Calculated properties

## Sr₂Mg₂SeS₃ [Pmm2, no. 25]
DFT-PBEsol results
isotropic aggregate V_S: 2.773 km/s
elastic Debye temperature θ_D: 321.6 K

## Nb₅Ir [Cmmm, no. 65]
DFT-PBEsol results
V/N: 16.8 A^3/atom

## Ru₃HgSiGe [I4/mmm, no. 139]
PET-OMat-S (machine-learned potential) results
elastic tensor component C44: 47.40 GPa
ν (Hill average): 0.337
v_L (polycrystal): 4.865 km/s
isotropic aggregate V_S: 2.414 km/s
elastic Debye temperature θ_D: 329.3 K

## monoclinic Ag₂CO₃
DFT-PBEsol results
remark: without LO-TO splitting
highest-frequency Γ mode without LO–TO splitting: 1496 1/cm

## Cu3Au-type HfPt₃, (001)-plane biaxial strain: -1.5%
SevenNet-0 (machine-learned potential) results
ΔE vs. the undeformed cell: 5.523 meV per atom
mean in-plane normal stress in the tension-positive convention: -3.689 GPa

## β-Sn
optB88-vdW results
V/N: 28.5 A^3/atom
lab value: volume 27.06 Å³/atom (298 K, diffraction)

## SrZnAsI [R3̄m, no. 166]
vdW-DF3-opt1 results
formation enthalpy: -1.16 eV per atom

## Mo₃S₄SeTe [Cm, no. 8]
r²SCAN+D3(BJ) results
V/N: 19.7 A^3/atom

## PtTeI₂ [P2₁/m, no. 11]
r²SCAN+rVV10 results
harmonic mean of the directional hole effective masses: 0.624 mₑ

## KRbRuO₂Cl₄ [I4̄m2, no. 119]
MACE-MPA-0 (machine-learned potential) results
remark: doubtful: the cell and its end members may not have kept one structure
energy of mixing ΔE_mix (reference states: Rb₂RuO₂Cl₄ and K₂RuO₂Cl₄, both in space group I4/mmm): 2.993 meV per atom

## V4Mo [R-3m], at 16 GPa
r²SCAN+SOC results
mean density of states in a window of roughly ±0.2 eV centred on E_F: 1.239 states/eV per atom

## orthorhombic GeS, +1.6% [001] uniaxial strain, lateral dimensions fixed
DFT (LDA) results
remark: doubtful: it relaxed to a cell whose proportions differ from the given one's by over 8%
lowest ω_opt(Γ) (< 0 if imaginary): 54.40 1/cm